Computed values

formula  symmetry  case  functional  remark  result  experiment
CaPbHfTiO6  P-421m  -  MACE-MPA-0 (machine-learned potential)  -  formation energy -2.98 eV/atom  -
NiAs-type VS  P63/mmc  -  GGA-PBE  -  formation energy -0.89 eV/atom  formation enthalpy -0.974 eV/atom (B8, 298 K)
alpha-LiGaO2  R-3m  -  GGA-PBE  -  volume 9.1 Å³/atom  LiGaO2 (Pna21): volume 10.75 Å³/atom (diffraction)
Li2PdO2  Immm  +2% biaxial strain in the (100) plane  GGA-PBE  -  energy relative to the unstrained cell 3.729 meV/atom; mean in-plane stress, positive in tension 3.066 GPa  -
PbSiGe2  Pmm2  under uniaxial strain of -1.6% in the [100] direction  PET-MAD-S 1.6 (machine-learned potential)  -  energy relative to the unstrained cell 1.645 meV/atom; uniaxial stress, positive in tension -1.238 GPa  -
VMoSeTe3  P-3m1  same cell size and shape as WMoSeTe3  rev-vdW-DF2  -  density of states within about 0.4 eV of the Fermi level 0.365 states/eV per atom; spin polarisation near the Fermi level -17.98 %; largest spin moment on one atom 0.791 μB  -
Cd3S2Te  P3m1  -1% biaxial strain in the (0001) plane  Stillinger-Weber (force field)  without LO-TO splitting  highest zone-center phonon frequency 367 cm-1  -
rock salt zinc oxide  -  -2% (110) biaxial strain  r²SCAN  -  calculated band gap 1.38 eV  unstrained ZnO (phase not stated): band gap 3.2 eV (near room temperature)
InGaP2  P3m1  -  PBE0  -  calculated smallest direct gap 2.083 eV  Ga0.5In0.5P (alloy, F-43m): band gap 1.9 eV (298 K, direct, random alloy (disordered Ga/In))
In4Se3S  P-6m2  -  PET-OMAD-S+D3(BJ) (machine-learned potential)  -  shear modulus (Hill average) 17.49 GPa; Young's modulus (Hill average) 45.20 GPa; highest zone-centre vibration of the computed cell 271.1 cm⁻¹; energy relative to the P3m1 order 0.198 meV/atom; Poisson's ratio (Hill average) 0.292  -
CuTaS3  Pnma  under biaxial strain of +1.5% in the (001) plane, other dimensions fixed  GGA-PBEsol  -  energy relative to the unstrained cell 3.412 meV/atom; mean in-plane stress, positive in tension 2.033 GPa  -
GaY2N3  P3m1  -  GGA-PBEsol  -  lowest optical phonon at the zone centre (negative if imaginary) 48.06 cm⁻¹; mean electronic relative permittivity 7.438  -
Bi4Te2Se  R-3m  under uniaxial strain of +0.8% in the [1-100] direction  PBE+D3(BJ)  -  lattice constant a 4.412 Å; lattice constant c 40.74 Å; density 8.533 g/cm³; mean distance to the nearest neighbour 3.067 Å; shortest distance from Bi to its first shell of neighbours 3.048 Å; longest distance from Bi to its first shell of neighbours 3.097 Å  -
Ir3Pt  Pm-3m  -  r²SCAN  -  volume 14.5 Å³/atom  -
InAl2BSb4  P3m1  -  PET-MAD-S 1.6 (machine-learned potential)  -  elastic constant C44 24.68 GPa; Poisson's ratio (Hill average) 0.274; Vickers hardness (empirical estimate) 4.341 GPa; longitudinal speed of sound in a polycrystal 4.311 km/s; transverse speed of sound in a polycrystal 2.407 km/s; elastic Debye temperature 263.1 K  -
CdMgS2  R3m  +1.5% (0001) biaxial strain  AM05  -  volume 24.7 Å³/atom  -
SnSiO4  C2  -  LDA  doubtful  hole mass (harmonic mean over directions) 5.790 m_e  -
rubidium azide  P4/mmm  -  GW (G₀W₀@PBE)  -  calculated band gap 6.58 eV  -
FeWS3Se  P3m1  pressure: 1.5 GPa  r²SCAN  -  density of states within about 0.2 eV of the Fermi level 0.408 states/eV per atom; spin polarisation near the Fermi level -65.63 %; largest spin moment on one atom 1.775 μB  -
wurtzite AlN  P63mc  +1% uniaxial strain along [1-100]  GGA-PBEsol  -  lattice constant a 3.135 Å; lattice constant c 4.973 Å; density 3.238 g/cm³; mean distance to the nearest neighbour 1.894 Å; shortest distance from Al to its first shell of neighbours 1.894 Å; longest distance from Al to its first shell of neighbours 1.905 Å  unstrained AlN (P63mc): density 3.257 g/cm³; unstrained AlN (hcp, P63mc): a = 3.11, c = 4.975 Å
Sn2S3Se  P21/m  -  PBE+D3(BJ)  -  shortest distance from Se to its first shell of neighbours 2.702 Å; longest distance from Se to its first shell of neighbours 2.704 Å  -
Fe2Co3Ni3  P-4m2  shear strain of +3% between the [110] and [001] directions  MEAM (force field)  -  energy relative to the unstrained cell 3.172 meV/atom; shear stress 3.002 GPa  -
t-selenium  -  -1.6% (10-10) biaxial strain  PBEsol+D3(BJ)  doubtful: the gap is so narrow that the bands may be crossed or inverted  calculated smallest direct gap 0.136 eV  unstrained Se (P3221): smallest direct gap 1.95 eV (at an unstated temperature)
SnSiGe2  P-4m2  -  WC  -  volume 24.7 Å³/atom  -
Cd2MgSe3  P3m1  -  GGA-PBEsol  -  shear modulus (Hill average) 15.18 GPa; Young's modulus (Hill average) 41.39 GPa; elastic constant C11 76.18 GPa; elastic constant C12 40.85 GPa; elastic constant C13 35.70 GPa  -
InAlN2  P3m1  under uniaxial strain of +1.5% in the [0001] direction  GGA-PBEsol  -  energy relative to the unstrained cell 2.235 meV/atom; uniaxial stress, positive in tension 3.940 GPa  -
FeCuMn4O8  F-43m  -  CHGNet 0.3.0 (machine-learned potential)  not the ground state  volume 11.2 Å³/atom  -
PtCoFe6  R-3m  -  GGA-PBEsol  -  density 10.36 g/cm³; mean distance to the nearest neighbour 2.414 Å; lattice constant a 4.056 Å; lattice constant c 19.88 Å; mean distance from the Fe site to its 14 nearest neighbours 2.650 Å  -
yttrium scandate  P63/mmc  +1.2% (10-10) biaxial strain  GGA-PBE  -  calculated band gap 3.23 eV  YScO3 (phase not stated): band gap 5.8 eV (film, co-sputtered on Ge)
CaF2-type nickel disilicide  -  under uniaxial strain of -1.6% in the [001] direction  PET-OMAD-S (machine-learned potential)  without LO-TO splitting  highest zone-center phonon frequency 336 cm-1  -
In4Ga2Se5S  -  two-dimensional (2D) nanosheet, biaxial strain ε_∥ = -0.75%  GGA-PBEsol  -  mean distance to the nearest neighbour 2.503 Å; height between the outermost atoms 5.362 Å; shortest distance from In to its first shell of neighbours 2.524 Å; longest distance from In to its first shell of neighbours 2.759 Å  -
Pb2ZrTiO6  P4mm  -  HSE  -  calculated smallest direct gap 3.962 eV  -